Computed values

| Crystal | Space group | System | Method | Remark | Result | lab value |
|---|---|---|---|---|---|---|
| TiAu3 | Pmmn | - | r2SCAN meta-GGA | - | cell length a 4.733 Å; cell length b 5.907 Å; lattice constant c 4.845 Å; mass per unit volume 15.66 g/cm^3; average nearest-neighbor distance 2.794 Å | - |
| trigonal Se4 Te2 Ti2 Zr1 | P-3m1, no. 164 | - | HSE06+D3(BJ) | - | density of states N(E) averaged over approximately E_F ± 0.2 eV 0.146 states/eV per atom | - |
| monoclinic Ni5Co2Cu4 intermetallic | Cm, no. 8 | - | DFT (PBEsol) | - | cell length a 12.63 Å; cell length b 3.498 Å; lattice constant c 5.526 Å; mass per unit volume 9.375 g/cm^3; average nearest-neighbor distance 2.433 Å; β (conventional cell) 105.1 degrees | - |
| Ti7CoCu8 | Pmm2 | -1.5% uniaxial strain along [001] | DFT (PBEsol) | - | V/N 13.4 Å^3/atom | - |
| CoAl2SO8 | Cmmm | -1.6% biaxial strain in the (001) plane | r2SCAN meta-GGA | doubtful: two programs disagree under PBEsol | strain energy per atom 7.028 meV/atom | - |
| trigonal S3 Sn2 Te3 Zr1 | P3m1, no. 156 | under uniaxial strain of +1.6% in the [11-20] direction, other dimensions fixed | DFT-LDA | - | calculated bandgap energy 0.00 eV | - |
| Fe2Pt3Ni3 | Cm | - | r2SCAN meta-GGA | - | cell length a 17.00 Å; cell length b 2.678 Å; lattice constant c 4.580 Å; mass per unit volume 13.95 g/cm^3; average nearest-neighbor distance 2.521 Å; β (conventional cell) 94.68 degrees | - |
| tetragonal HfCoAl5 intermetallic | P4/mmm, no. 123 | - | HSE06 hybrid DFT | - | density of states N(E) averaged over approximately E_F ± 0.2 eV 0.228 states/eV per atom | - |
| tetragonal VAg8 intermetallic | I4/mmm, no. 139 | - | DFT (PBEsol) | - | net magnetization 0.37 Bohr magnetons per atom | - |
| triclinic CuV2O6 (copper vanadium oxide) | P-1, no. 2 | biaxial ε_∥ = -0.8%, (001) plane | HSE06 hybrid DFT | - | calculated bandgap energy 3.50 eV | - |
| hexagonal TlLuTe2 (thallium lutetium telluride) | P6_3/mmc, no. 194 | - | CAM-B3LYP+SOC | - | calculated smallest valence-to-conduction band gap at the same k-point 4.497 eV; Hill-averaged shear modulus G_H 18.43 GPa; Young's modulus (Voigt–Reuss–Hill average) 46.48 GPa; elastic modulus C11 59.71 GPa; elastic modulus C12 19.23 GPa; elastic modulus C13 19.00 GPa | - |
| monoclinic Na1 O5 P1 Zr1 | C2/c, no. 15 | biaxial ε_∥ = +3.6%, (001) plane | DFT (PBEsol) | doubtful | extinction coefficient k at 193 nm 0.663 | - |
| trigonal Hf1 Mo3 Se2 Te6 | P3m1, no. 156 | under uniaxial strain of +2.4% in the [0001] direction | DFT (PBEsol) | - | density of states N(E) averaged over approximately E_F ± 0.4 eV 0.239 states/eV per atom | - |
| Ru7Ga3 | C2/m | - | rMS-RPBEl | - | density of states N(E) averaged over approximately E_F ± 0.2 eV 0.749 states/eV per atom | - |
| hexagonal NbC (niobium carbide) | P-6m2, no. 187 | - | DFT (PBEsol) | - | V/N 11.3 Å^3/atom | NbC (Fm-3m): volume 11.16 Å³/atom (diffraction) |
| rhombohedral C7 Hf3 Si4 | R3m, no. 160 | - | r2SCAN meta-GGA | doubtful | electron band mass 0.65 mₑ | - |